Br3Cl2Na3O4 (C2/m, monoclinic) by evGW0 from PBE -> least direct gap by evGW0 4.63 eV
double perovskite Cs2AgInBr6 (Fm-3m) by evGW0 from PBE -> least direct gap by evGW0 1.74 eV; vs experiment: optical gap 2.36 eV (powder, diffuse reflectance)